Calculated properties

A15 W, +0.5% uniaxial strain along [110] by MACE-MPA-0 (machine-learned potential) => atomic volume 16 Å3/atom [experimental value: unstrained W (Pm-3n): volume = 16.42 Å³/atom (diffraction)]
orthorhombic HfGe2 [Cmcm, orthorhombic], -1.5% biaxial strain in the (010) plane by optB88-vdW => atomic volume 18 Å3/atom [experimental value: unstrained HfGe2 (Cmcm): volume = 18.03 Å³/atom (diffraction)]
ZrIrGa5 [P4/mmm] by PET-OMat-S (machine-learned potential) => elastic stiffness coefficient c44 51.54 GPa, Poisson's ratio (Voigt–Reuss–Hill average) 0.306, longitudinal sound velocity vl (polycrystalline) 4.504 km s⁻¹, transverse elastic wave velocity in the polycrystal 2.379 km s⁻¹, Debye temperature derived from elastic moduli 304.8 K
rhombohedral Hg3S2Te [R3m, rhombohedral] by r2SCAN meta-GGA => softest optical mode frequency at q = 0 (negative if unstable) 15.30 1/cm
cubic Mo3Ir [Pm-3n, cubic], at 2.5 GPa by HSE06 hybrid DFT => DOS within ~0.2 eV of EF 0.806 states/eV per atom
tetragonal LiAgGa2S4 [I-4, tetragonal] by HSE06 hybrid DFT => calculated bandgap energy 3.2 eV
monoclinic CuCdGaS3 [Cm, monoclinic], +3% biaxial strain in the (001) plane, other dimensions held by DFT (PBEsol) (remark: without LO-TO splitting) => ω_max(Γ) 343 1/cm
tetragonal AgCuCdSiTe4 [I-4, tetragonal] by CAM-B3LYP+SOC => softest optical mode frequency at q = 0 (negative if unstable) 44.53 1/cm
tetragonal CaMgPt2Al [I-4m2, tetragonal] by r²SCAN+SOC => calculated bandgap energy 0.0 eV
rhombohedral RbScTe2 [R3m, rhombohedral] by r2SCAN meta-GGA => mean clamped-ion dielectric constant 6.858, polarization-averaged long-wavelength refractive index 2.619
cubic La4O [Pm-3m, cubic] by DFT (PBEsol) (remark: without LO-TO splitting) => ω_max(Γ) 284 1/cm
tetragonal La2MgO2 [I4/mmm, tetragonal] by r2SCAN meta-GGA => atomic volume 24 Å3/atom
tetragonal MnRh2Al3 [P4/mmm, tetragonal] by r2SCAN meta-GGA => atomic volume 13 Å3/atom
tetragonal BaMg2Ag4 [I4/mmm, tetragonal] by r²SCAN+rVV10 (remark: doubtful) => DOS within ~0.2 eV of EF 0.303 states/eV per atom
cubic LaInF6 [Fm-3m, cubic], +1% biaxial strain in the (001) plane by PET-MAD-S 1.6 (machine-learned potential) => strain energy 2.473 meV per atom, average of the two in-plane principal stresses (tension taken as positive) 1.836 GPa
monoclinic ordered Cs0.5Rb0.5LiMgO2 [Cm, monoclinic] by DFT (PBEsol) (remark: doubtful) => mh* (harmonic average over directions) 2.348 mₑ
monoclinic PdCu2 [C2/m, monoclinic] by MEAM (force field) => softest optical mode frequency at q = 0 (negative if unstable) 111.9 1/cm
tetragonal CsBeP [P4/nmm, tetragonal] by DFT (PBEsol) => ΔEf -0.4 eV atom⁻¹
Ruddlesden-Popper Sr3Fe2O6 [I4/mmm] by BEEF-vdW (remark: not the ground state) => DOS within ~0.4 eV of EF 0.414 states/eV per atom, spin polarization ratio near the Fermi energy -71.74 %, largest atomic spin magnetic moment 3.494 μB
monoclinic ZrW2S5Se [Cm, monoclinic], +2.25% biaxial strain in the (001) plane, other dimensions held by r²SCAN+rVV10 => softest optical mode frequency at q = 0 (negative if unstable) 58.17 1/cm
zincblende Si0.5Ge0.5 [F-43m, cubic], +2% biaxial strain in the (110) plane by DFT (PBEsol) => calculated minimum direct band gap 1.098 eV
monoclinic ordered Rb0.75K0.25I2 [Cm, monoclinic] by PET-OMAD-S (machine-learned potential) (remark: without LO-TO splitting) => ω_max(Γ) 156 1/cm
cubic Rb2TaMnF6 [Fm-3m, cubic] by HSE06 hybrid DFT => softest optical mode frequency at q = 0 (negative if unstable) 53.72 1/cm
hexagonal ScAgSn [P63mc, hexagonal] by WC (remark: doubtful: it includes the strain energy of another functional's geometry) => ΔEf -0.5 eV atom⁻¹
tetragonal Al4NPAs2 [P-4m2, tetragonal] by DFT (PBEsol) => softest optical mode frequency at q = 0 (negative if unstable) 83.10 1/cm
tetragonal ZrAu6Al [P4/mmm, tetragonal] by rSCAN => DOS within ~0.2 eV of EF 0.553 states/eV per atom
Y4HfZrN6 [C2/m] by r2SCAN meta-GGA => density 7.266 g/cm3, nearest-neighbor distance averaged over all atoms 2.326 Å, cell parameter a 5.829 Å, b-axis length 10.14 Å, unit-cell parameter c 5.829 Å, ∠(a, c) of the conventional cell 109.8 deg
Mo4Pt [R-3m] by r²SCAN+SOC => DOS within ~0.2 eV of EF 0.765 states/eV per atom
In2GaBSb4 [Pmm2] by DFT (PBEsol) (remark: without LO-TO splitting) => ω_max(Γ) 496 1/cm
tetragonal Pt2AgZn [P4/mmm, tetragonal], at 6 GPa by LDA (VWN) => DOS within ~0.2 eV of EF 0.325 states/eV per atom
rhombohedral Pb3CdS2Se2 [R-3m, rhombohedral] by MACE-MPA-0 (machine-learned potential) => atomic volume 27 Å3/atom
cubic YRhTe [F-43m, cubic], -1.6% biaxial strain in the (111) plane by TM => calculated bandgap energy 0.6 eV